With GGA-PBEsol, we obtain for MgSc2HfO6 (R3) a Hill shear modulus of 80.42 GPa, an E_Hill of 208.5 GPa, an elastic constant C11 of 304.7 GPa, an elastic constant C12 of 145.4 GPa and an elastic constant C13 of 102.8 GPa. With vdW-DF3-opt1, we obtain for Sr2Sn4Sb3As (Cm) (remark: doubtful: the gap is so narrow that the bands may be crossed or inverted) a calculated min. direct gap of 0.297 eV. With optPBE-vdW, we obtain for CuAg (P-3m1) (remark: without LO-TO splitting) an ω_max(Γ) of 210 cm-1. Calculations on CsAlTe2 (C2/c) with HSE12s yield a calculated electronic band gap of 2.8 eV. With PET-OMat-S (machine-learned potential), we obtain for InB5P6 (R3) an average volume per atom of 14 Å³ per atom. With PET-MAD-S 1.6 (machine-learned potential), we obtain for Ga3PAsSb (P3m1) an elastic constant C44 of 35.14 GPa, a ν_VRH of 0.243, a H_V (empirical estimate) of 5.802 GPa, a polycrystalline longitudinal sound velocity of 4.726 km s⁻¹, a transverse elastic wave velocity in the polycrystal of 2.755 km s⁻¹ and an elastic-constant Debye temperature T_D of 315.9 K. Calculations on NaSnH (P21/m) with r2SCAN meta-GGA (remark: without LO-TO splitting) yield an ω_max(Γ) of 1463 cm-1. Calculations on Zr4ZnSn (I422) with GGA-PBEsol yield an average volume per atom of 21 Å³ per atom. Calculations on CaYPdAg (F-43m) with rev-vdW-DF2 yield a calculated electronic band gap of 0.0 eV. Calculations on In2GaAlN4 (I-4) with GGA-PBEsol yield a calculated min. direct gap of 0.950 eV. Calculations on CsKSe (C2/m) (constrained to the CsTlSe lattice) with r2SCAN meta-GGA yield a softest optical mode frequency at q = 0 (negative if unstable) of 20.79 cm-1, a direction-averaged optical dielectric constant of 3.510 and an orientationally averaged refractive index in the long-wavelength limit of 1.873. Calculations on Sc2HfIn3 (P4/mmm) with GGA-PBEsol yield an average volume per atom of 21 Å³ per atom. Calculations on YFI2 (P63/mmc) (ε_biax = +1.5% in the (11-20) plane) with rVV10 yield a softest optical mode frequency at q = 0 (negative if unstable) of 14.23 cm-1. With MACE-MPA-0 (machine-learned potential), we obtain for NbMo4Pt2Rh (P-4m2) an elastic constant C44 of 40.38 GPa, a ν_VRH of 0.381, a polycrystalline longitudinal sound velocity of 4.977 km s⁻¹, a transverse elastic wave velocity in the polycrystal of 2.186 km s⁻¹ and an elastic-constant Debye temperature T_D of 291.4 K. With PET-OMAD-S (machine-learned potential), we obtain for TiNbGa2 (P4/mmm) a Hill shear modulus of 58.62 GPa, an E_Hill of 152.8 GPa, an elastic constant C11 of 156.1 GPa, an elastic constant C12 of 125.3 GPa, an elastic constant C13 of 97.67 GPa and an elastic constant C33 of 216.3 GPa. With DFT-LDA, we obtain for LaRuAsO (P4/nmm) a density of states within about 0.2 eV of the Fermi energy of 0.267 states/eV per atom. Calculations on KRbS (P63/mmc) with r2SCAN meta-GGA yield an average volume per atom of 31 Å³ per atom. Calculations on La4Mg3Ga (R-3m) (at 1 GPa) with HSE06 hybrid DFT yield a softest optical mode frequency at q = 0 (negative if unstable) of 66.14 cm-1. With DD-r2SCANH, we obtain for CuNbO3 (C2/m) (ε_biax = +1.6% in the (001) plane) a calculated electronic band gap of 2.4 eV. In the lab, unstrained CuNbO3 (C2/m) shows a band gap of 2.0 eV. Calculations on C54 TiGe2 (Fddd) (-0.5% uniaxial strain along [001]) with DFT-LDA yield an average volume per atom of 15 Å³ per atom. Measurements on unstrained TiGe2 (Fddd) find a volume of 15.97 Å³/atom (diffraction). Calculations on Li2O (Fm-3m) (+6.75% shear strain between [001] and [110]) with r2SCAN meta-GGA (remark: without LO-TO splitting) yield an ω_max(Γ) of 558 cm-1. In the lab, unstrained Li2O (antifluorite, Fm-3m) shows a highest zone-centre phonon of 520 cm⁻¹ (powder, Raman spectroscopy). Calculations on InSbO2 (R-3m) with DFT-LDA yield a density of states within about 0.2 eV of the Fermi energy of 0.152 states/eV per atom and an average v_F of 12.44 10⁵ m/s. Calculations on Cs2NaZnF6 (Fm-3m) with r2SCAN+SOC yield a calculated electronic band gap of 0.0 eV. Calculations on ordered Hf0.75Ti0.25Ir (Imm2) (ε_biax = -1.5% in the (100) plane) with HSE06 hybrid DFT yield a density of states within about 0.2 eV of the Fermi energy of 0.344 states/eV per atom, an elastic strain energy of 12.06 meV/atom and an average in-plane stress (tensile positive) of -7.635 GPa. With r2SCAN meta-GGA, we obtain for MgScPtAu (F-43m) (constrained to the MgScPtCu lattice) a density of states within about 0.2 eV of the Fermi energy of 0.417 states/eV per atom, an average v_F of 9.284 10⁵ m/s, a ħω_p (directional average) of 7.321 eV and a direction-averaged ρλ of 8.358 10⁻¹⁶ Ω m². Calculations on MoSi2C3 (I-4m2) with GGA-PBEsol yield a ρ_calc of 4.657 g/cm³, a mean nearest-neighbour (NN) spacing of 1.915 Å, an a-axis lattice constant of 3.098 Å, a lattice constant c of 13.98 Å and a mean distance between the molybdenum site and the 4 closest atoms of 2.034 Å. With GGA-PBEsol, we obtain for Ti2PdFeZn2In2 (P-4m2) a bulk modulus of 127 GPa. Calculations on IrGe (P213) with rMGGAC yield a density of states within about 0.2 eV of the Fermi energy of 0.154 states/eV per atom. Calculations on BaAgSi (P63/mmc) with HSE06 hybrid DFT yield a calculated electronic band gap of 0.0 eV. Calculations on Zn2STe (R3m) (+3% biaxial strain in the (10-10) plane) with PBEsol on HSE06 bands with spin–orbit coupling (remark: doubtful) yield a 300 K electron mobility averaged over x, y and z of 387.8 cm²/Vs, an electron mobility μ_n (avg. in strained plane, T = 300 K) of 406.7 cm²/Vs, an out-of-plane electron mobility at 300 K under in-plane strain of 350.1 cm²/Vs, an orientation-averaged mobility of holes at 300 K of 112.3 cm²/Vs, a mean in-plane hole mobility at 300 K (plane of strain) of 71.78 cm²/Vs and a 300 K hole mobility in the direction normal to the strained plane of 193.4 cm²/Vs. With GGA-PBEsol, we obtain for Ba3In4O9 (R3) a softest optical mode frequency at q = 0 (negative if unstable) of 26.44 cm-1, a direction-averaged optical dielectric constant of 4.823, an orientationally averaged refractive index in the long-wavelength limit of 2.196 and an optical anisotropy Δn (n_e − n_o) of 0.040. Calculations on Pb2Zn2S3Se (P3m1) with SCAN yield an average volume per atom of 27 Å³ per atom.